Calculated properties

cristobalite-type GeO₂ [P4₁2₁2, No. 92], (101) slab, 8.2 Å slab / LDA / calculated smallest valence-to-conduction band gap at the same k-point: 3.663 eV; vs observed: bulk GeO2 (rutile, P42/mnm): band gap 4.68 eV
chalcopyrite ZnSnN₂ / HSE12 / calculated smallest valence-to-conduction band gap at the same k-point: 1.600 eV
TlCuS [P4/nmm, No. 129], atomically thin sheet, 1L / HSE06 / calculated smallest valence-to-conduction band gap at the same k-point: 1.618 eV
Cd₃Se₂Te [Cc, No. 9], (010) slab, 11.4 Å slab / PBEsol / calculated smallest valence-to-conduction band gap at the same k-point: 1.130 eV
GaAl3As3Sb [P3m1] / HISS / calculated smallest valence-to-conduction band gap at the same k-point: 1.174 eV / m_h* (harmonic average over directions): 0.266 m0
SnGe₂Te₃ [P3m1, No. 156] / HSE06 / calculated smallest valence-to-conduction band gap at the same k-point: 0.868 eV
BaLaAgS₃ [P2₁/m, No. 11] / PBEsol / calculated smallest valence-to-conduction band gap at the same k-point: 1.394 eV
monoclinic CsSnCl₃, (001) slab, 7.7 Å slab / PBEsol / calculated smallest valence-to-conduction band gap at the same k-point: 2.764 eV; vs observed: CsSnCl3 (P21/c): optical gap 3.33 eV (at room temperature, by UV-visible absorption spectroscopy, on a powder)